Calculated properties

Rb2PdSe2 in Immm, No. 71
functional: r²SCAN+rVV10
incompressibility: 33 GPa

YFe2Ge2 in I4/mmm, No. 139
functional: r²SCAN
maximum local magnetic moment: 2.76 μB
magnetization: 0.74 T
magnitude of the spin polarisation of the Fermi-level density of states: 4 %
E(lowest non-FM order) − E(FM): 31 meV per magnetic atom

ferrous hydroxide (Fe(OH)2) in Cc, No. 9
functional: r²SCAN+rVV10
magnetic moment per atom: 0.00 μB per atom

Zr2FeP2 in P-3m1
functional: r²SCAN+rVV10
average volume per atom: 16.1 Å³ per atom

K2TiAs2 in Ibam, No. 72
functional: PBE
mass per unit volume: 2.85 g/cc
decomposition energy (negative if stable): -32 meV atom⁻¹
crystal binding energy relative to isolated atoms: 3.25 eV atom⁻¹

PbSe in I41/amd
functional: r²SCAN+rVV10
magnetic moment per atom: 0.00 μB per atom

K2Mn3I8 in R-3m, No. 166
functional: r²SCAN+U+rVV10
mass per unit volume: 4.13 g/cc
decomposition energy (negative if stable): 38 meV atom⁻¹

TlLaO2 in P63/mmc
functional: HSE06
calculated lowest direct bandgap: 2.70 eV
mass per unit volume: 8.05 g/cc

titanium trichloride (TiCl3) in P-31c, No. 163
functional: r²SCAN+rVV10
average volume per atom: 23.4 Å³ per atom
measured: volume = 23.93 Å³/atom (diffraction)

Zr5MnSb3 in P-62m, No. 189
functional: r²SCAN
maximum local magnetic moment: 3.38 μB
magnetization: 0.00 T
magnitude of the spin polarisation of the Fermi-level density of states: 0.0 %

NaGeO(PO4) in Pna21
functional: DD-r²SCANH with spin-orbit coupling
difference between the lowest direct and fundamental band gaps (E_dir − E_g) in DD-r2SCANH: 0.00 eV

PbHfS3 in Pnma
functional: r²SCAN+rVV10
average volume per atom: 23.5 Å³ per atom
measured: volume = 23.40 Å³/atom (diffraction)

SrCo2Ge2 in I4/mmm
functional: r²SCAN
incompressibility: 81 GPa

Ir6Sn5B2 in P-62m, No. 189
functional: PBE
magnetic moment per atom: 0.00 μB per atom

Ti8NbN in Cmcm
functional: r²SCAN
ΔE_f: -0.40 eV atom⁻¹

Cu2GaAlS4 in I-4, No. 82
functional: HSE06
calculated lowest direct bandgap: 2.66 eV